Simulation summary

With r²SCAN, we obtain for a P substitutional on Se (site 3 of 7) in trigonal Zn8SSe7 (P3m1) (substitution level 1/21) a substitutional energy of 2.06 eV.
With WC+SOC, we obtain for a P substitutional on Se in rhombohedral In2TeSe (R-3m) (25% P substitution) (remark: doubtful: the k-mesh, or the interpolation on it, may be too coarse) an electronic DOS in a window of about ±0.4 eV centered on the Fermi energy of 0.368 states/eV per atom.
With SevenNet-0 (machine-learned potential), we obtain for trigonal Hf2CN4 (P-3m1) a Voigt–Reuss–Hill shear modulus of 32.03 GPa, a Young's modulus E in the Hill approximation of 90.09 GPa, a C11 of 214.6 GPa, a C12 of 117.9 GPa, a C13 of 120.2 GPa and a C33 of 318.2 GPa.
With r²SCAN, we obtain for a Pb substitutional on Nb in monoclinic wolframite ScNbO4 (substitution level 1/4) a unit-cell parameter a of 4.857 Å, a lattice constant b of 5.735 Å, a c of 5.167 Å, an avg. dopant–NN distance (6 neighbors) of 2.164 Å and a per-atom volume change ΔV/V0 of 3.075 %.
With PET-OMat-S (machine-learned potential), we obtain for Fe6SiGe2 (P-62m) a Voigt–Reuss–Hill shear modulus of 50.46 GPa, a Young's modulus E in the Hill approximation of 135.4 GPa, a C11 of 224.3 GPa, a C12 of 127.9 GPa, a C13 of 108.9 GPa and a C33 of 165.3 GPa.
Calculations on the (100) surface of Hg5S3Se2 (C2) (9.5 Å film) with r²SCAN yield a calculated band gap of 1.26 eV.
With optB88-vdW, we obtain for an As substitutional on Si (6-fold site) in hexagonal TaMoSi (P-62m) (substitution level 1/9) (remark: doubtful: it includes the strain energy of another functional's geometry) a substitutional energy of 0.83 eV.
Calculations on the (110) surface plane of orthorhombic Fr2Pd3Te4 (Fmmm) (t_film = 11.9 Å) with GGA-PBEsol yield a CBM depth below vacuum of 3.31 eV.
With r²SCAN+SOC, we obtain for a neutral C-on-Mo antisite defect (site 1 of 2) in trigonal TiMoSiC3 (P3m1) (periodic cell with 48 atoms) an electronic DOS in a window of about ±0.4 eV centered on the Fermi energy of 0.209 states/eV per atom.
Calculations on a neutral N monovacancy (site 5 of 6) in trigonal Zr2TiNb3N6 (P3m1) (periodic cell with 48 atoms) with GGA-PBEsol yield an electronic DOS in a window of about ±0.4 eV centered on the Fermi energy of 0.371 states/eV per atom.
With r²SCAN, we obtain for Ge substituting for Cu in Cu3Sn (P63/mmc) (1 in 18) an electronic DOS in a window of about ±0.4 eV centered on the Fermi energy of 0.250 states/eV per atom.
With GGA-PBEsol, we obtain for cubic MgCd3Ge2 (Pn-3m) a volume per atom of 22.2 Å³/atom.
With SOGGA, we obtain for a Si substitutional on O in spinel Mg2GeO4 (substitution level 1/32) a M_tot per cell of 1.998 Bohr magnetons and a max. atomic spin moment ms of 0.517 Bohr magnetons.
With MACE-MPA-0 (machine-learned potential), we obtain for a Fe substitutional on Mn in orthorhombic LaMn2SiN (Cmcm) (substitution level 1/12) (remark: not the ground state) a substitutional energy of 0.13 eV.
With r²SCAN+D3(BJ)-ATM, we obtain for Ir substituting for Al in wurtzite AlN (P63mc) (1 in 24) (remark: doubtful: the cell isn't fully relaxed) a substitutional energy of 7.81 eV.
Calculations on a neutral O interstitial in hexagonal WMoS2Se2 (P-6m2) (periodic cell with 36 atoms) with B3LYP (remark: doubtful: the cells may differ in a second way, such as a distortion that only some of them made, so their differences needn't come from the stated change) yield a calculated largest gap near EF of 1.212 eV and a calculated energy gap between occupied and unoccupied states of 1.212 eV. Experimentally, WMoS2Se2 (alloy, P63/mmc) has an optical gap of 1.74 eV (nanostructure, UV-Vis absorbance).